1. Rb2CuTaSe4 (space group Fddd), (010) surface, 6.9 Å film: r²SCAN ionization energy 4.44 eV
2. ZrSe2 (space group P63mc), sheet, 4 layers: TASK (remark: doubtful) ionization energy 6.07 eV; vs experiment: ZrSe2 (P-3m1): ionisation energy 6.12 eV (single crystal, (001) face, photoemission)
3. Cd1 Mg2 O4 Zn1 (space group I4̄2m), (100) face, d_slab = 9.4 Å: LDA ionization energy 6.32 eV
4. Mg2 P4 Si1 Sn1 (space group I4̄), (100) face, d_slab = 14.5 Å: r2SCAN+rVV10 ionization energy 5.13 eV
5. Cd1 Mg1 Te2 (space group R3m), (112̄0) face, d_slab = 6.9 Å: mBEEF ionization energy 5.86 eV
6. Ga1 In5 S3 Se3 (space group Cm), two-dimensional (2D) nanosheet, 1 ML: rVV10 ionization energy 6.22 eV
7. Ga6 In2 S1 Se7 (space group Cm), two-dimensional (2D) nanosheet, 2-layer: HSE06+D3 (remark: doubtful) ionization energy 6.06 eV
8. Cd1 K4 Mg1 Sn2 (space group P6̄m2), (112̄0) face, d_slab = 10.4 Å: HSE06 ionization energy 3.02 eV
9. B1 gallium nitride, (110) face, d_slab = 13.4 Å: r²SCAN ionization energy 4.91 eV; vs experiment: GaN (P63mc): ionisation energy 7.5 eV (p-type; sum of electron affinity and band gap)
10. Hg1 S3 Zn2 (space group Cmc2₁), (010) face, d_slab = 10.2 Å: r2SCAN+D4 ionization energy 5.84 eV
11. zinc-blende beryllium polonide (space group F4̄3m), (110) face, d_slab = 10.3 Å: r²SCAN ionization energy 4.96 eV
12. Si1 Sr1 Zn1 (space group P6₃/mmc), (112̄0) face, d_slab = 6.4 Å: HSE06 ionization energy 3.74 eV
13. magnesium selenate (space group I4̄), (100) face, d_slab = 10.8 Å: LDA ionization energy 8.75 eV
14. Mo2 Nb2 S3 Se5 (space group Cm), two-dimensional (2D) nanosheet, 1 ML: HISS (remark: doubtful) ionization energy 6.34 eV
15. C4 Hf1 Si1 Ti2 (space group P3m1), (112̄0) face, d_slab = 5.0 Å: PBEsol ionization energy 3.90 eV
16. I2 La2 Pb1 (space group P3̄m1), two-dimensional (2D) nanosheet, 2-layer: optB86b-vdW ionization energy 4.44 eV
17. Cd1 In1 Sb1 Se1, (112̄0)-oriented film, thickness: approx. 9 Å, indexing: ordered cell, substitution: Bi for outermost Sb: LDA ionization energy 4.98 eV
18. Bi2 O6 U1 (space group P3̄m1), (112̄0) face, d_slab = 7.7 Å: PBEsol+U ionization energy 5.31 eV
19. CdHg2ZnS4 (space group P3m1), (11-20) surface, 6.1 Å film: HSE06 ionization energy 6.44 eV
20. Cd1 Hg3 Te4 (space group R3m), (112̄0) face, d_slab = 9.2 Å: HSE06 (remark: doubtful: the cells may differ in a second way, such as a distortion that only some of them made, so their differences needn't come from the stated change) ionization energy 5.45 eV
21. CoC₄N₂H₄Cl₂, two-dimensional (2D) nanosheet: r²SCAN ionization energy 5.33 eV
22. thallium(I) fluoride, (010)-oriented film, approx. thickness 9 Å, In instead of the outermost Tl: r²SCAN ionization energy 5.78 eV
23. Cl6 In2 Zr1 (space group C2/m), (001) face, d_slab = 11.5 Å: HSE06 ionization energy 7.17 eV
24. Ga4 S2 Se1 Te1, two-dimensional (2D) nanosheet: LDA (remark: doubtful) ionization energy 5.55 eV